First-principles data

We ran PET-MAD-S 1.6 (machine-learned potential) on SrCaCl4 (Cmmm) and found that its average volume per atom is 31.1 A^3/atom.

We ran HSE on CrFe2ScN (P4/mmm) (remark: doubtful) and found that its ω<sub>max</sub>(Γ) of the simulation cell is 519.2 cm^-1.

We ran GFN1-xTB (tight binding) on Ti<sub>6</sub>N (P-31m) (+0.5% biaxial strain in the (0001) plane) and found that its average volume per atom is 15.7 A^3/atom.

We ran GW (G0W0 from r²SCAN) on RbRhSe2 (R3m) and found that its calculated E<sub>gap</sub> is 1.50 eV.

We ran MACE-MPA-0 (machine-learned potential) on Sc<sub>2</sub>IrCu (Fm-3m) (+2.4% biaxial strain in the (110) plane) and found that its energy relative to the unstrained structure is 10.53 meV per atom and its mean in-plane normal stress in the tension-positive convention is 3.959 GPa.

When Sr<sub>2</sub>CuSi (R3m) (on the lattice of Sr2CuGa) is calculated with LDA, the DOS near E<sub>F</sub> (about ±0.2 eV) is 0.858 states/eV per atom and the largest local magnetic moment (spin contribution) is 0.000 μ_B.

In experiments on unstrained TaB (Cmcm), the volume is 11.21 Å³/atom (diffraction). When CrB-type TaB (+0.8% biaxial strain in the (001) plane) is calculated with r²SCAN, the average volume per atom is 11.4 A^3/atom.

When MnCo<sub>4</sub>Ga<sub>3</sub> (R-3m) (-2.4% biaxial strain in the (0001) plane) is calculated with HISS, the total magnetic moment per atom is 1.40 μB per atom.

We ran GGA-PBEsol on Hf<sub>3</sub>Sn (Pm-3n) and found that its lowest zone-center optical phonon frequency (negative if imaginary) is 71.92 cm^-1.

We ran HSE on BaLaZnIn<sub>3</sub> (P3m1) and found that its bulk modulus B is 36 GPa.

When Rb2NaNbO4 (I-42m) is calculated with r²SCAN, the ΔE<sub>f</sub> is -2.28 eV/atom.

In the lab, PbS0.5Se0.5 (alloy, Fm-3m) shows a band gap of 0.33 eV (300 K). When Pb<sub>2</sub>SSe (P-4m2) is calculated with GW (G0W0 from PBEsol), the calculated E<sub>gap</sub> is 1.08 eV.

When WAl<sub>5</sub> (R32) (+3.6% uniaxial strain along [1-100]) is calculated with EAM (force field) (remark: doubtful: it relaxed to a cell whose proportions differ from the given one's by over 8%), the energy relative to the unstrained structure is 3.886 meV per atom and the uniaxial stress (+ tensile, − compressive) is 1.615 GPa.

When Ca<sub>2</sub>PdSi (Amm2) is calculated with r²SCAN, the ΔE<sub>f</sub> is -0.66 eV/atom.

We ran LDA on ScRhGa<sub>5</sub> (P4/mmm) and found that its DOS near E<sub>F</sub> (about ±0.2 eV) is 0.313 states/eV per atom.

We ran GGA-PBEsol on LaTiPd<sub>2</sub>Zn (I-4m2) and found that its lowest zone-center optical phonon frequency (negative if imaginary) is 81.80 cm^-1.

When AgCuSc<sub>2</sub>Se<sub>4</sub> (I-42m) (+0.75% uniaxial strain along [001]) is calculated with r²SCAN, the lowest zone-center optical phonon frequency (negative if imaginary) is 27.34 cm^-1, the average ε<sub>∞</sub> is 7.182 and the orientationally averaged refractive index in the long-wavelength limit is 2.680.

When BaMgPt<sub>2</sub>In (I-4m2) is calculated with SCAN, the ΔE<sub>f</sub> is -0.91 eV/atom.

When AgSeO3 (P2_1/m, No. 11) is calculated with HISS (remark: without LO-TO splitting), the maximum zone-center phonon frequency (no LO-TO splitting) is 910 cm^-1.

We ran SOGGA11 on RbMgH<sub>2</sub>F (P4/mmm) (+0.75% uniaxial strain along [110]) and found that its average volume per atom is 16.5 A^3/atom.

We ran LDA on Ti<sub>2</sub>Pt<sub>2</sub>Au<sub>2</sub>InAl (P-4m2) (on the lattice of Ti2Pt2Cu2InAl) and found that its DOS near E<sub>F</sub> (about ±0.2 eV) is 0.587 states/eV per atom.

We ran r²SCANh on Ca2PI (R3m) and found that its calculated direct band gap is 2.860 eV.

When KYO<sub>2</sub> (P6<sub>3</sub>/mmc) is calculated with r²SCAN (remark: without LO-TO splitting), the maximum zone-center phonon frequency (no LO-TO splitting) is 520 cm^-1.

When IrPtCuGa (F-43m) is calculated with r²SCAN+rVV10+SOC, the average volume per atom is 13.4 A^3/atom.